Simulation summary

crystal & symmetry & case & functional & remark & result & measured \\
\hline
orthorhombic Ga$_{2}$SrSe$_{4}$ & #66 & +1.2% isotropic strain within the (010) plane & r2SCAN meta-GGA & - & computed band gap 2.21 eV & - \\
hexagonal MgS & #186 & - & DFT (PBE) & - & lattice parameter along the a axis 4.033 angstrom; c lattice constant 19.65 angstrom; crystal density 2.029 g/cm^3; nearest-neighbor distance averaged over all atoms 2.464 angstrom; shortest bond length from S to its first coordination sphere 2.461 angstrom; maximum first-shell bond length around sulfur 2.470 angstrom & MgS (Fm-3m): density = 2.68 g/cm³ (pycnometry) \\
hexagonal Al$_{2}$MgSiO$_{6}$ & #187 & external pressure of 3 GPa & DFT (PBE) & - & volume per atom 9.6 Å³/atom & - \\
monoclinic TaInSr$_{2}$O$_{6}$ & #14 & - & LAK & - & computed band gap 5.04 eV & band gap = 3.84 eV (powder, diffuse reflectance) \\
orthorhombic SnSiO$_{4}$ & #65 & +6.75% shear, axes [001] and [010] & DFT-LDA & - & computed E$_{g}$ (direct) 2.358 eV & - \\
α-LiBO$_{2}$ & - & external pressure of 4 GPa & PW91 & doubtful & electron effective mass 2.01 m_0 & - \\
TiW2NbSi4 & Pmm2 & - & DFT (PBEsol) & - & volume per atom 14.7 Å³/atom & - \\
CuPt-ordered In$_{2}$PAs & #160 & - & GFN1-xTB (tight binding) & without LO-TO splitting & top zone-centre optical mode 327 cm^-1 & - \\